| Formula | Symmetry | System | Method | Remark | Result | measured |
|---|---|---|---|---|---|---|
| AgBiO2 | Pmc21 | (110) surface, 10.6 Å film | GGA-PBE | - | mean distance to the nearest neighbour 2.180 Å; distance between the film's outermost nuclei 9.460 Å; shortest distance between two atoms 2.055 Å | - |
| ordered Sn0.5Ge0.25Si0.25 | R3m | - | GGA-PBEsol | - | bulk modulus 58 GPa | - |
| InNiSbZn(11-20) slab | P3m1 | 8.5-Å-thick slab | LDA | - | work function 4.7 eV | - |
| TaNbC | P3m1 | (11-20) surface, 7.8 Å film | optB88-vdW | doubtful: it includes the strain energy of another functional's geometry | surface energy 3.4 J/m² | - |
| ordered Sn0.1875Si0.125Ge0.6875 | Pm | - | r2SCAN+rVV10 | - | formation energy 0.1 eV per atom | - |
| manganese arsenide(100) slab | Pnma | 5.4-Å-thick slab | GGA-PBEsol | - | work function 4.7 eV | - |
| thorite (thorium silicate) | - | - | r2SCAN+D3(BJ)-ATM | - | volume 13 Å³ per atom | volume = 13.43 Å³/atom (diffraction) |
| Pd4Se(001) slab | P-42_1c | 5.6-Å-thick slab | GGA-PBE | doubtful: it includes the strain energy of another functional's geometry | surface energy 0.8 J/m² | - |